First-principles data

1. Mg₂IrAl₃ in R3̄m, neutral Ir vacancy, 24-atom cell, μ_i = μ_i(pure element): hybrid DFT (HSE06) (remark: doubtful: it includes the strain energy of another functional's geometry) defect formation energy 2.71 eV
2. CuBiO₃, thin film exposing the (001) face, approximately 13 Å thick, indexed in the unit cell of the ordered structure: HSEsol+SOC calculated minimum direct band gap 1.863 eV
3. BeGaAlTe4 in I-4, neutral Al-on-Ga antisite, 35-atom cell, from the pure elements: hybrid DFT (HSE06) defect formation energy -0.34 eV
4. orthorhombic perovskite CaRuO₃(001) surface, 7.9 Å thick film: hybrid DFT (HSE06) (remark: doubtful: it includes the strain energy of another functional's geometry) surface energy σ 1.28 J/m²
5. HfZrInAl in P4mm, Fe substituting for Al, 1 in 8: DFT (PBEsol) energy of substitution 0.84 eV
6. Sr₂ScO₃F in P4/nmm, neutral Sr vacancy (22-fold site), 28-atom simulation cell: DD-RSH-CAM (remark: doubtful) calculated max. energy gap near E_F 3.629 eV [experiment: undoped Sr2ScO3F (K2MgF4-type layered perovskite, I4/mmm): band gap = 5.38 eV (powder, diffuse reflectance spectroscopy)]
7. PtCuAl in P3̄m1: rev-vdW-DF2 average DOS within approximately ±0.2 eV of the Fermi level 0.308 states/eV per atom
8. Ta₇NbC₈ in P2/m, B at the C position (site 4 of 4), 1/16 substitution: AM05 (remark: doubtful: it includes the strain energy of another functional's geometry) energy of substitution -0.01 eV